Compound  Symmetry  System  Functional  Remark  Result  lab value
Sr3In2O6  I4/mmm  -  HSE06 hybrid DFT  -  reflectance at 589 nm 9.538 %; RI at 589 nm 1.894; Im(ñ) at 589 nm 0.000; RI at 193 nm 2.209; Im(ñ) at 193 nm 0.363  -
InGa4AlP6  Pmm2  +1% uniaxial strain along [001]  r2SCAN meta-GGA  doubtful  CBM effective mass 0.43 m₀  -
Ti4RuRh  P4/mmm  -  WC  -  E<sub>f</sub> -0.6 eV per atom  -
Na<sub>2</sub>NiS<sub>2</sub>  #72  -  r2SCAN meta-GGA  not the ground state; doubtful  lowest q = 0 optical phonon frequency ν<sub>opt</sub> (minus sign if imaginary) -582.6 cm^-1  -
rock-salt SnSe  #225  at p = 2 GPa  DFT (PBEsol)  -  mean atomic volume 25 Å3/atom  SnSe (Fm-3m) at ambient pressure: volume = 27.27 Å³/atom (diffraction)
Cr8Co  I4/mmm  +3% biaxial strain in the (001) plane  MACE-MPA-0 (machine-learned potential)  -  strain-induced change in total energy 25.19 meV/atom; mean in-plane stress (negative in compression) 11.24 GPa  -
BaIn4GeSi2  P4/mmm  on the lattice of BaMg4GeSi2  BEEF-vdW  -  electronic DOS in a window of about ±0.2 eV centered on the Fermi energy 0.486 states/eV per atom  -
Mg7S5Se2  R-3m  -1.6% biaxial strain in the (0001) plane  HSE06 hybrid DFT  -  strain perpendicular to the (0001) plane 0.861 %  -
Zn2SeS  Pmc21  -  HSE06 hybrid DFT  -  CBM effective mass 0.16 m₀  -
HfNb3O8  R-3m  -  HSE06 hybrid DFT  -  calculated bandgap 0.0 eV  -
CdZn<sub>5</sub>  #189  -  PET-OMat-S (machine-learned potential)  -  lowest q = 0 optical phonon frequency ν<sub>opt</sub> (minus sign if imaginary) 81.31 cm^-1  -
NbW<sub>3</sub>S<sub>4</sub>Se<sub>4</sub>  #187  biaxial ε<sub>∥</sub> = -2%, (0001) plane  GFN1-xTB (tight binding)  -  electronic DOS in a window of about ±0.4 eV centered on the Fermi energy 0.482 states/eV per atom  -